DFT results

DFT (LDA) predicts that the (11-20) rhombohedral CdPbTe₂ surface in R-3m, No. 166 (8.8-Å-thick slab) has an ionization potential of 4.93 eV.
PBE+D3(BJ) predicts that an antimony substitutional on selenium (next to 3 Ga) in trigonal GaIn₃Te₂Se₂ in P3m1, No. 156 (1/8 substitution) (remark: doubtful: the moment doesn't fit the electron count, so bands are partly filled on this k-mesh) has a net spin magnetisation per cell of 0.554 μ_B and a largest atomic spin magnetic moment of 0.049 μ_B.
CHGNet 0.3.0 (machine-learned potential) predicts that Mo2TaNbO8 in Cmm2 (remark: doubtful: it relaxed to a cell whose proportions differ from the given one's by over 8%) has an arithmetic mean of the Voigt and Reuss shear moduli of 45.50 GPa, a VRH Young's modulus of 125.2 GPa, a Γ-point frequency of the computational cell's topmost phonon branch of 701.6 cm-1, a mixing energy relative to MoTaO₄ and MoNbO₄ in the P-421m structure of 0.485 meV/atom, an isotropic Poisson ratio (VRH) of 0.376 and a polycrystalline longitudinal sound velocity of 5.905 km/s.
DFT (PBE) gives orthorhombic InAl₃Co₂Mn₂ in Fmmm, No. 69 an atomic volume of 13.2 Å³ per atom.
DFT (PBEsol) gives a ruthenium substitutional on cobalt in orthorhombic CuCoBC in Amm2, No. 38 (1/8 substitution) a cell parameter a of 2.709 angstrom, a length of lattice vector b of 3.316 angstrom, a length of lattice vector c of 7.292 angstrom, an average distance from the dopant site to its 7 nearest neighbors of 2.261 angstrom and a volume change per atom of 1.636 %.
CHGNet 0.3.0 (machine-learned potential) gives the (1 0 0) tetragonal FeCeSi surface in P4/nmm, No. 129 (4.0-Å-thick slab) a surface energy of 0.85 J/m2.
DFT (r2SCAN) predicts that rhombohedral ordered SnS₁.₂₅Se₀.₇₅ in R3m, No. 160 has a cell parameter a of 7.494 angstrom, a length of lattice vector c of 18.53 angstrom, a calculated density of 4.821 g/cm^3, a mean NN distance of 2.614 angstrom and an average distance between Se and its 3 nearest neighbours of 2.706 angstrom.
DFT (PBE) gives the (1 1 0) tetragonal TaTiVC₃ surface in I4mm, No. 107 (8.6-Å-thick slab) an average DOS within approximately ±0.2 eV of the Fermi level of 0.353 states/eV per atom.
WC predicts that the (1 1 0) tetragonal niobium phosphide surface in I4₁md, No. 109 (8.2-Å-thick slab) (remark: doubtful: it includes the strain energy of another functional's geometry) has a surface energy of 2.45 J/m2.
PET-OMat-S (machine-learned potential) gives TiWAlC in P-3m1 an arithmetic mean of the Voigt and Reuss shear moduli of 109.1 GPa, a VRH Young's modulus of 266.3 GPa, a stiffness matrix element C11 of 286.6 GPa, a stiffness matrix element C12 of 70.18 GPa, a stiffness matrix element C13 of 102.7 GPa and a stiffness matrix element C33 of 311.5 GPa.
HSEsol predicts that trigonal ZnPbSSe in P3m1, No. 156 has a calculated width of the largest electronic gap close to E_F of 0.679 eV and a calculated energy of the lowest unoccupied state relative to the highest occupied state of 0.679 eV.
DFT (LDA) predicts that the (11-20) rhombohedral ordered PbS₀.₅Se₀.₅ surface in R3m, No. 160 (8.4-Å-thick slab) has an EA of 3.80 eV.
vdW-DF-cx gives a neutral silicon self-interstitial in trigonal silicon carbide in P3m1, No. 156 (periodic cell with 40 atoms) (remark: doubtful) a net spin magnetisation per cell of 0.018 μ_B.
PBE+D3(BJ) gives the (111) surface of AuIn2 in Fm-3m (15.1 Å film) (remark: doubtful: it includes the strain energy of another functional's geometry) a surface energy of 0.83 J/m2.
rSCAN gives a (001) film of FeCo3 (about 8 Å thick ({111} on the underlying cubic axes)) an average DOS within approximately ±0.2 eV of the Fermi level of 0.767 states/eV per atom, a spin polarization near the Fermi level of -64.02 % and a largest atomic spin magnetic moment of 2.958 μ_B.
PBEsol+D3 predicts that a nanosheet of orthorhombic antimony tritelluride in Pnma, No. 62 (1L nanosheet) (remark: doubtful) has a hole effective mass (harmonic mean over directions) of 0.479 mₑ.
HSE06@PBE predicts that the (111) surface of Li2O in Fm-3m (10.7 Å film) has an EA of 0.90 eV.
DFT (PBE) gives tetragonal Si₂GeC in P-4m2, No. 115 (remark: doubtful: it includes the strain energy of another functional's geometry) a mixing energy relative to SiGe and SiC in the F-43m structure of 427.7 meV/atom.
DFT (PBE) gives trigonal Al₂Bi₂Rb₂O₇ in P-3m1, No. 164 (remark: doubtful) a hole effective mass (harmonic mean over directions) of 2.041 mₑ.
DFT (PBEsol) gives trigonal Zn₄Cd₃MgO₈ in P3m1, No. 156 a hole effective mass (harmonic mean over directions) of 0.304 mₑ and a mixing energy relative to CdZnO₂ and MgZnO₂ in the P3m1 structure of -0.772 meV/atom.
PET-OMat-S (machine-learned potential) predicts that the (1 1 0) tetragonal NiPtCo surface in I4mm, No. 107 (5.6-Å-thick slab) has a surface energy of 2.22 J/m2.
DFT (PBEsol) predicts that the (1 1 1) cubic indium surface in Im-3m, No. 229 (8.8-Å-thick slab) (remark: doubtful) has a D(E_F) of 0.305 states/eV per atom.
DFT (PBEsol) predicts that a tin substitutional on silicon in FeB-type titanium monosilicide in Pnma, No. 62 (1/16 substitution) has an average DOS within approximately ±0.4 eV of the Fermi level of 0.416 states/eV per atom.
DFT (PBE) gives the (110) surface of Hf2MnCo in P4/mmm (4.4 Å film) (remark: doubtful) a calculated band-gap energy of 0.00 eV.
PET-OMat-S (machine-learned potential) predicts that monoclinic SnGa₃ in Cm, No. 8 (remark: without LO-TO splitting) has a top zone-centre optical mode of 212 cm-1.
DFT (PBE) predicts that a germanium substitutional on aluminum (9-fold site) in cubic Al₁₆Ir₇Ti₆ in Fm-3m, No. 225 (1/16 substitution) has a cell parameter a of 12.15 angstrom, an average distance from the dopant site to its 9 nearest neighbors of 2.660 angstrom and a volume change per atom of 0.035 %.
DFT (PBE) gives a neutral zirconium antisite on the niobium site in hexagonal NbZrN₂ in P-6m2, No. 187 (pure-element reservoirs, 36-atom supercell) an energy of formation of -1.12 eV.
DFT (LDA) gives the (0 1 0) orthorhombic ordered Sn₀.₅Si₀.₅O₂ surface in Cmmm, No. 65 (12.8-Å-thick slab) a mean NN distance of 1.837 angstrom, a vertical distance between the film's topmost and bottommost nuclei of 12.03 angstrom and a shortest interatomic distance of 1.737 angstrom.
Measurements on FeSi (P213) find a smallest direct gap of 0.07 eV (cubic FeSi (B20), single crystal, 7 K, spectroscopic ellipsometry). DFT (PBE) predicts that naquite (iron monosilicide) (remark: doubtful: the gap is so narrow that the bands may be crossed or inverted) has a calculated smallest valence-to-conduction band gap at the same k-point of 0.169 eV.
DFT (PBEsol) gives a neutral Cd-on-Zn antisite in CdHgZnTe3 in P3m1 (under -2.4% of biaxial strain in the (0001) plane (on the ordered crystal's own axes), 24-atom cell) an avg. 1NN radial relaxation around the defect (+ outward, − inward) of 0.129 angstrom and a largest displacement magnitude among host-lattice atoms of 0.164 angstrom.
DFT (PBE) predicts that FeTeS in Pmn21 (remark: doubtful: it includes the strain energy of another functional's geometry) has an E_f of -0.27 eV atom⁻¹.
PBEsol+D3 predicts that a sheet of MgPb3I8 in P2/m (2 layers) has a hole effective mass (harmonic mean over directions) of 1.626 mₑ.